DFT results

PBEsol gives CdAg2GeSTe3 [Ama2] a V/N of 28.7 A^3/atom. HSE06 predicts that MgRa2F6 [I4/mmm] has a V/N of 16.0 A^3/atom. rSCAN predicts that CdZnMg2S3Se [Amm2] has a V/N of 23.2 A^3/atom. PET-OMat-S (machine-learned potential) gives ordered HgS0.75Te0.25 [Pmn21] a V/N of 29.3 A^3/atom. r2SCAN predicts that W3Al4 [I4/mmm] has a V/N of 15.3 A^3/atom. GFN1-xTB (tight binding) predicts that WNbSe4 [Pmma] has a V/N of 18.3 A^3/atom. HSE06 predicts that Zn2Cd3Te4Se [Cm] has a V/N of 31.3 A^3/atom. MACE-MPA-0 (machine-learned potential) gives ordered Na0.125Li0.875O [Imm2] a V/N of 10.7 A^3/atom. HSE06 predicts that B5P2AsBiSb [P1] has a V/N of 14.5 A^3/atom. r2SCAN gives RuSrSi2 [P21/m] a V/N of 19.3 A^3/atom. r2SCAN predicts that PtPdFe2Hf4Sb4 [I-4] has a V/N of 19.8 A^3/atom. r2SCAN predicts that MgAgAs-type SnAuTm has a V/N of 25.1 A^3/atom. In the lab, it shows a volume of 23.86 Å³/atom (diffraction). PBEsol gives Al3GaInP5 [Imm2] a V/N of 21.3 A^3/atom. EAM (force field) predicts that MoTa5 [Cmmm] has a V/N of 17.6 A^3/atom. PBEsol gives Na2Li2NpO5 [Cm] a V/N of 11.6 A^3/atom. r2SCAN gives Ta2VFe [Fm-3m] a V/N of 14.6 A^3/atom. PET-OMAD-S (machine-learned potential) predicts that Sc2GeSe [R-3m] has a V/N of 20.1 A^3/atom. r2SCAN gives Zn2GeO4 [I-42d] a V/N of 12.1 A^3/atom. Measurements on Zn2GeO4 (R-3) find a volume of 13.41 Å³/atom (diffraction). PBEsol predicts that La2RhFeSi4 [Pm] has a V/N of 18.0 A^3/atom. MACE-MPA-0 (machine-learned potential) predicts that Co6Fe6NiMn [Amm2] has a V/N of 11.6 A^3/atom. MACE-MPA-0 (machine-learned potential) gives Fe6Ta7 [R-3m] a V/N of 14.7 A^3/atom. LDA gives KLiSe [P4/nmm] a V/N of 22.5 A^3/atom. Experiment gives it a volume of 24.62 Å³/atom (diffraction). HSE06 gives AlIn2Zr3 [P4/mmm] a V/N of 20.9 A^3/atom. r2SCAN+rVV10 predicts that Cr2Co3Ir3 [Fmmm] (remark: doubtful) has a V/N of 12.6 A^3/atom.